Formula, Space group, Case, Functional, Remark, Result, experiment
TiHf2Se6, "P-31m, no. 162", "2D sheet, 4 monolayers", HSE06+D3, -, calculated lowest direct bandgap 1.401 eV, -
BiYO3, "R-3, no. 148", "(0001)-oriented surface, 9.8 Å thin film", HSE06, -, calculated lowest direct bandgap 3.868 eV, "BiYO3 (defective fluorite-type cubic, Fm-3m): smallest direct gap 3.6 eV (film, spectroscopic ellipsometry and optical transmission)"
Al4PAs3, "P3m1, no. 156", "(11-20)-oriented surface, 9.9 Å thin film", HISS, -, calculated lowest direct bandgap 2.779 eV, -
LiNa2PSe4, "I-4, no. 82", -, HSE06, -, calculated lowest direct bandgap 2.423 eV, -
Mg2SeI2, P-3m1, -, HISS+SOC, -, calculated lowest direct bandgap 4.010 eV, -
Si2GeSn, "P2/m, no. 10", "(100)-oriented surface, hydrogen-terminated film, 20.0 Å thick", PBEsol, doubtful: the gap is so narrow that the bands may be crossed or inverted, calculated lowest direct bandgap 0.042 eV, -
Zn2Cd3S3Se2, "Imm2, no. 44", "(100)-oriented surface, 4.0 Å thin film", r2SCAN, -, calculated lowest direct bandgap 2.390 eV, -
SnSiGe2, "Pmc21, no. 26", "(010)-oriented surface, hydrogen-terminated film, 7.1 Å thick", HSE06, -, calculated lowest direct bandgap 1.226 eV, -
double perovskite ZrLa2MgO6, -, "(010)-oriented surface, 5.8 Å thin film", HISS+SOC, -, calculated lowest direct bandgap 5.140 eV, -
MgCa2S3, "Immm, no. 71", "(010)-oriented surface, 13.8 Å thin film", WC, -, calculated lowest direct bandgap 2.618 eV, -
wurtzite AlP, -, "(11-20)-oriented surface, 11.6 Å thin film", revTPSS, -, calculated lowest direct bandgap 1.905 eV, bulk AlP (F-43m): smallest direct gap 3.62 eV
SnCdS2, "P63mc, no. 186", "(11-20)-oriented surface, 6.0 Å thin film", HISS, -, calculated lowest direct bandgap 2.731 eV, -
Al5As3Sb2, "R3m, no. 160", -, HSE06, -, calculated lowest direct bandgap 1.329 eV, -
Ag2HgSiSe3Te, Cm, -, HSE06, -, calculated lowest direct bandgap 0.872 eV, -
Cu2MgSe2, -, "(11-20) slab, approximately 8 Å thick, indexed in the ordered unit cell, with S on the outermost Se sites", HSE06, -, calculated lowest direct bandgap 1.964 eV, -
TeAsCl, "P63mc, no. 186", "2D sheet, 2 monolayers", HSE06+D3(BJ), -, calculated lowest direct bandgap 1.065 eV; directionally averaged hole effective mass (harmonic mean) 0.815 m₀, -
AlBiO3, -, "(001) slab, approximately 10 Å thick, indexed in the ordered unit cell, with La on the outermost Bi sites", PBEsol, -, calculated lowest direct bandgap 3.108 eV, -
Fr2PtH2, I4/mmm, "(100) surface, 4.4 Å film", HSE06, -, calculated lowest direct bandgap 2.292 eV, -
MgC2, "P42/mnm, no. 136", "(100)-oriented surface, 7.8 Å thin film", GW (G₀W₀@r2SCAN), -, calculated lowest direct bandgap 5.691 eV, -
InAl2P2As, P63mc, -, HSE06, -, calculated lowest direct bandgap 1.793 eV; directionally averaged hole effective mass (harmonic mean) 0.319 m₀, -
AgCs5Br4, "I4/mmm, no. 139", "(110)-oriented surface, 10.8 Å thin film", PBEsol, -, calculated lowest direct bandgap 1.874 eV, -
ZrCu2Rb2S4, "C2/m, no. 12", "(010)-oriented surface, 3.8 Å thin film", HSE06, -, calculated lowest direct bandgap 3.048 eV, -
PdSrF6, "R-3m, no. 166", "(11-20)-oriented surface, 7.3 Å thin film", HSE06, -, calculated lowest direct bandgap 4.546 eV, -
RhLiRb2H6, "P-3m1, no. 164", "(11-20)-oriented surface, 8.9 Å thin film", HISS, -, calculated lowest direct bandgap 4.147 eV, -